[r²SCAN] KGaO2 (space group R-3m): electron effective mass = 0.35 mₑ
[r²SCAN+rVV10] MgHg3Te4 (space group P-43m): V/N = 34 Å³ per atom
[r²SCAN] Ba3ZnNb2O9 (space group P-3m1): magnetization M = 0.0 μB per atom
[r²SCAN] K3CoF6 (space group Fm-3m): magnetization M = 0.0 μB per atom
[r²SCAN] cubic CaZrF6 (space group Fm-3m): computed energy band gap = 7.7 eV
[r²SCAN+rVV10] Sr2TaN3 (space group C2/c): density = 6.29 g cm⁻³, formation energy with respect to competing phases = -141 meV/atom, energy of cohesion = 5.84 eV/atom
[r²SCAN] CeTl (space group Pmmm) (remark: the magnetic order is undecided): largest atomic magnetic moment = 1.20 μ_B, μ_0M_s = 0.00 T, modulus of the electron spin polarization P(EF) = 0.0 %, energy advantage of parallel spin alignment over the best alternative arrangement = -1 meV per magnetic atom
[r²SCAN] CaBeGe (space group P-6m2): formation energy = -0.5 eV/atom
[HSE06] beta-K2CO3: formation energy = -1.8 eV/atom [experiment: K2CO3 (P21/c): formation enthalpy = -1146 kJ/mol (298 K)]
[HSE06] K2Zn(CO3)2 (space group R-3m): computed energy band gap = 5.0 eV
[r²SCAN+rVV10] KLuSe2 (space group R-3m): V/N = 27 Å³ per atom
[Boltzmann equation in r²SCAN] O3-NaScO2: lattice thermal conductivity (κxx + κyy + κzz)/3 at 300 K in r2SCAN = 12.6 W m⁻¹ K⁻¹, ratio of largest to smallest principal lattice thermal conductivity at 300 K from the phonon Boltzmann equation at the r²SCAN level = 2.22, smallest principal value of the lattice thermal conductivity tensor at 300 K from the Boltzmann transport equation with r²SCAN = 6.95 W m⁻¹ K⁻¹, mean relative spectral width of the phonon modes at 300 K from Boltzmann transport theory at the r²SCAN level = 1.7 %
[HSE06] NaInO2 (space group R-3m): computed direct gap Eg^dir = 3.68 eV, density = 5.69 g cm⁻³, formation energy with respect to competing phases = -155 meV/atom [experiment: band gap = 3.9 eV (powder)]
[r²SCAN] Ba2LaNbO6 (space group C2/m): V/N = 16 Å³ per atom [experiment: volume = 15.61 Å³/atom (300 K, diffraction)]
[r²SCAN+rVV10] NbRuSb (space group F-43m), (111) surface plane (remark: may be polar): surface energy σ = 2.2 J m-2
[anisotropic Eliashberg theory in PBEsol] L10 PtHg: critical temperature within the anisotropic Migdal–Eliashberg formalism = 0.0 K
[r²SCAN] FeBi2 (space group I4/mcm): formation energy = 0.4 eV/atom
[r²SCAN] KNaO (space group P4/nmm): ratio of largest to smallest principal lattice thermal conductivity at 300 K from the phonon Boltzmann equation at the r²SCAN level = 1.63, smallest principal value of the lattice thermal conductivity tensor at 300 K from the Boltzmann transport equation with r²SCAN = 1.54 W m⁻¹ K⁻¹, mean relative spectral width of the phonon modes at 300 K from Boltzmann transport theory at the r²SCAN level = 5.7 %, largest eigenvalue of κ_lat (r2SCAN, phonon BTE, T = 300 K) = 2.50 W m⁻¹ K⁻¹, MFP below which phonons contribute 50% of κ_lat at 300 K (r²SCAN, BTE) = 1.8 nm, mean κ_lat at 300 K with no phonon–isotope scattering (r2SCAN phonon BTE) = 2.18 W m⁻¹ K⁻¹
[AMSET (r²SCAN's bands fitted to HSE06's, with spin-orbit coupling)] AgMg2InS4 (space group Cm): AMSET hole drift mobility at T = 300 K = 9.3 cm²/Vs, p-type PF_max (AMSET, 300 K) = 11.4 μW/(cm K²), AMSET thermopower at 300 K for 10¹⁹ cm⁻³ hole doping = 404 μV/K, AMSET-predicted p-type electrical conductivity at a carrier density of 10¹⁹ cm⁻³ and T = 300 K = 16 S/cm, p-type zT_max at 300 K for an assumed κ_lat = 0.28, second-best-axis μp at 300 K computed with AMSET = 3 cm²/Vs
[r²SCAN+rVV10] Ca2BiI (space group R-3m): density = 4.92 g cm⁻³, formation energy with respect to competing phases = 25 meV/atom, energy of cohesion = 3.46 eV/atom
[r²SCAN, of the electrons alone, at long wavelengths] Ba2SbI (space group R-3m): birefringence Δn = 0.196, index of refraction (n) = 2.441
[r²SCAN] scheelite-type PbMoO4: V/N = 15 Å³ per atom [experiment: volume = 14.88 Å³/atom (diffraction)]
[Boltzmann equation in r²SCAN] LiZnP (space group P6_3mc): lattice thermal conductivity (κxx + κyy + κzz)/3 at 300 K in r2SCAN = 5.48 W m⁻¹ K⁻¹, ratio of largest to smallest principal lattice thermal conductivity at 300 K from the phonon Boltzmann equation at the r²SCAN level = 1.01, smallest principal value of the lattice thermal conductivity tensor at 300 K from the Boltzmann transport equation with r²SCAN = 5.47 W m⁻¹ K⁻¹, mean relative spectral width of the phonon modes at 300 K from Boltzmann transport theory at the r²SCAN level = 3.6 %
[r²SCAN+rVV10] Rb2AgTaS4 (space group Fddd): computed direct gap Eg^dir = 2.82 eV